GGA-PBEsol predicts that CZTS (Cu2ZnSnS4) (P-42c, tetragonal) (remark: without LO-TO splitting) has a highest phonon wavenumber at q = 0 (without LO–TO splitting) of 347 cm^-1. When Cu2ZnSnS4 (I-4) is measured, the highest zone-centre phonon is 352 cm⁻¹ (single crystal, polarised Raman scattering).
HSE06+D3(BJ) gives Br6CuHfLi (R3, rhombohedral) (remark: without LO-TO splitting) a highest phonon wavenumber at q = 0 (without LO–TO splitting) of 263 cm^-1.
GGA-PBEsol predicts that CsHf2N3 (P-3m1, trigonal) (remark: without LO-TO splitting) has a highest phonon wavenumber at q = 0 (without LO–TO splitting) of 618 cm^-1.
GGA-PBEsol predicts that LaCoP (I41md) (remark: without LO-TO splitting) has a highest phonon wavenumber at q = 0 (without LO–TO splitting) of 324 cm^-1.
GGA-PBEsol gives CaPt3SrZn (R3m, rhombohedral) (at 5 GPa) (remark: without LO-TO splitting) a highest phonon wavenumber at q = 0 (without LO–TO splitting) of 252 cm^-1.
r²SCAN gives Bi4O7 (P-1, triclinic) (+3% biaxial strain in the (100) plane) (remark: without LO-TO splitting) a highest phonon wavenumber at q = 0 (without LO–TO splitting) of 630 cm^-1.
GGA-PBEsol gives MgAgZn2 (P4/mmm) (on the lattice of MgPdZn2) (remark: without LO-TO splitting) a highest phonon wavenumber at q = 0 (without LO–TO splitting) of 297 cm^-1.
GGA-PBEsol gives Nb2Pd (I4/mcm, tetragonal) (-0.8% biaxial strain in the (001) plane) (remark: without LO-TO splitting) a highest phonon wavenumber at q = 0 (without LO–TO splitting) of 302 cm^-1.